DFT results

At the HSE12s+SOC level, MgScIr₄ (space group F4̄3m, no. 216) ([111] axis strained uniaxially by -1%) shows a calculated E_gap of 0.00 eV.
At the SOGGA11-X level, cubic strontium titanium oxide (strained +3% in shear between [001] and [110]) shows a calculated E_gap of 5.40 eV. As measured, unstrained SrTiO3 (perovskite, Pm-3m) has a band gap of 3.25 eV (ellipsometry).
According to QSGW, CaAl2ZrO6 (space group R32) has a calculated E_gap of 6.74 eV.
At the DFT-r2SCAN level, W3MoS8 (space group Imm2) (-3% biaxial strain in the (010) plane) shows a calculated E_gap of 1.19 eV. Experiment gives Mo0.25W0.75S2 (alloy, P63/mmc) an optical gap of 1.9 eV (1 layer, reflectance contrast at room temperature).
At the r²SCAN+D3(BJ)+SOC level, Na₂UF₈ (space group I4/mmm, no. 139) (+2.4% (001) biaxial strain) shows a calculated E_gap of 3.07 eV.
According to PBE0@PBE, ordered Rb₀.₅K₀.₅Br₀.₅I₀.₅ (space group P4/mmm, no. 123) has a calculated E_gap of 5.88 eV.
At the HSE06+D3 level, Ca2PbCl6 (space group P-31m) (+1.5% biaxial strain in the (0001) plane) shows a calculated E_gap of 5.05 eV.
According to DFT-HSE06, Rh4Co2In2BC (space group I4/mmm) has a calculated E_gap of 0.00 eV.
At the DFT-HSE06 level, V₂MoO₈ (space group Cmm2, no. 35) ((010) biaxial strain, ε_∥ = +2%, ε_⊥ = 0) shows a calculated E_gap of 2.13 eV.
According to DFT (LDA), TiPdAu₆ (space group C2/m, no. 12) has a calculated E_gap of 0.00 eV.
According to DFT-HSE06, In₄NP₂As (space group C2, no. 5) has a calculated E_gap of 0.36 eV.
At the DFT-HSE06 level, ZrSnO₄ (space group P4̄2₁m, no. 113) shows a calculated E_gap of 4.53 eV.
According to evGW@r²SCAN, Mg₃Nb₆O₁₁ (space group P3̄m1, no. 164) (+1.5% (101̄0) biaxial strain) has a calculated E_gap of 1.30 eV.
According to PBEsol+SOC, Fe₂B (diiron boride) (space group I4/mcm, no. 140) (+2.4% (001) biaxial strain) has a calculated E_gap of 0.00 eV. In experiments on unstrained Fe2B (I4/mcm), the band gap is 0 eV (a metal, no gap).
At the DFT-HSE06 level, wurtz-kesterite Ag₂ZnSiS₄ ([001] axis strained uniaxially by +1%) shows a calculated E_gap of 2.96 eV. Experimentally, unstrained Ag2ZnSiS4 (monoclinic, Pc) has a band gap of 3.28 eV (direct).
At the v2-sregTM level, La₅Ag₄Cd (space group P4/mmm, no. 123) (+2% (001) biaxial strain) shows a calculated E_gap of 0.00 eV.
At the MS2 level, ScZr₂In₃ (space group Cmmm, no. 65) shows a calculated E_gap of 0.00 eV.
According to DFT-HSE06, Ru₂CuAl₆ (space group C2/c, no. 15) ([010] axis strained uniaxially by -0.5%) has a calculated E_gap of 0.00 eV.
At the r²SCAN+rVV10 level, 2H-tungsten telluride (under an applied pressure of 3 GPa) shows a calculated E_gap of 0.80 eV. In experiments on WTe2 (1T', 6-layer polytype), the band gap is 0.06 eV (quantum spin Hall monolayer on bilayer graphene/6H-SiC, ARPES).
According to r²SCAN0, Sc₂SSe₂ (space group Immm, no. 71) has a calculated E_gap of 2.16 eV.
At the GAM level, Nb₄TiC₃ (space group P6₃/mmc, no. 194) (under an applied pressure of 8 GPa) shows a calculated E_gap of 0.00 eV.
According to DFT-HSE06, Ni₂AuIn₄ (space group R3̄m, no. 166) has a calculated E_gap of 0.00 eV.
At the DFT-PBEsol level, ordered Mg₀.₆₂₅Zn₀.₃₇₅ (space group Cmmm, no. 65) shows a calculated E_gap of 0.00 eV.
According to rVV10, Co₃Al₄ (space group I4/mmm, no. 139) (-0.75% (001) biaxial strain) has a calculated E_gap of 0.00 eV.